Calculated properties

DFT (LDA) gives hexagonal Al4SiC4 [#186] a theoretical direct gap Eg,dir of 1.796 eV. When Al4SiC4 (P63mc) is measured, the smallest direct gap is 3.2 eV (hexagonal wurtzite-type Al4SiC4, phase modulated spectroscopic ellipsometry).

DFT-HSE06 predicts that hexagonal Ga4SiC4 [#186] (biaxial ε∥ = +1.5%, (0001) plane) has a theoretical direct gap Eg,dir of 2.715 eV.

AK13 predicts that tetragonal ZrGeO4 (zirconium orthogermanate) [#125] (biaxial ε∥ = +2%, (001) plane) has a theoretical direct gap Eg,dir of 4.070 eV.

M11 predicts that monoclinic Cu2SiSe3 [#14] (biaxial ε∥ = +1.5%, (001) plane) has a theoretical direct gap Eg,dir of 6.622 eV.

DFT-HSE06 gives monoclinic CdZnSiO4 [#10] a theoretical direct gap Eg,dir of 3.163 eV and a median optical transition energy of 11.87 eV.

M05 predicts that rhombohedral ZnTe (zinc telluride) [#160] has a theoretical direct gap Eg,dir of 2.972 eV. As measured, ZnTe (F-43m) has a band gap of 2.26 eV.

B1WC predicts that rhombohedral Sc2S2Se [#160] has a theoretical direct gap Eg,dir of 2.930 eV.

HSE06+D3(BJ) gives monoclinic C12H12S4 [#14] (under 4 GPa) a theoretical direct gap Eg,dir of 1.924 eV and a reciprocal of the direction-averaged inverse hole effective mass of 0.615 mₑ.

DFT-r2SCAN predicts that tetragonal BaMgAsH [#129] has a theoretical direct gap Eg,dir of 1.856 eV.

LMBJ predicts that CsScCdCl6 [P312] has a theoretical direct gap Eg,dir of 4.944 eV.

DFT-r2SCAN gives a 2D slab of InSe (indium(II) selenide) (uniaxial strain of +1.6% parallel to the shortest primitive vector) a theoretical direct gap Eg,dir of 1.897 eV.

QSGW gives rhombohedral COS (carbonyl sulphide) [#160] (under 4.5 GPa) a theoretical direct gap Eg,dir of 8.284 eV.